[DFT-PBE] PtIrF8 (C2): calculated band-gap energy = 0.00 eV
[r2SCAN+rVV10] MnZn2P2 (Fdd2): calculated band-gap energy = 0.65 eV
[r2SCAN+U] TiSiF6 (R-3): calculated band-gap energy = 2.57 eV
[DFT-r2SCAN] CsMgF3 (P63/mmc): calculated band-gap energy = 7.73 eV
[DD-RSH-CAM with spin-orbit coupling] RbKAgAs (Ama2): calculated band-gap energy = 2.21 eV
[DFT-HSE06] Pb2HgCl6 (P-6): calculated band-gap energy = 3.07 eV
[DFT-PBE] B3P3N8 (P-6): calculated band-gap energy = 1.23 eV
[DFT-HSE06] CsBiS2 (R-3m): calculated band-gap energy = 1.96 eV [lab value: CsBiS2 (β, CsSbS2 type, P21/c): band gap 1.43 eV]
[DFT-r2SCAN] Rb2LiLuF6 (Fm-3m): calculated band-gap energy = 7.15 eV
[DFT-PBE] HgF2 (I4/mcm): calculated band-gap energy = 0.22 eV
[DFT-HSE06] GeO2 (Pnma): calculated band-gap energy = 5.00 eV [lab value: GeO2 (rutile, P42/mnm): band gap 4.68 eV]
[an optimally tuned hybrid with spin-orbit coupling] Ca2ZnN2 (I4/mmm): calculated band-gap energy = 1.82 eV [lab value: band gap 1.6 eV (crystalline Ca2ZnN2, powder)]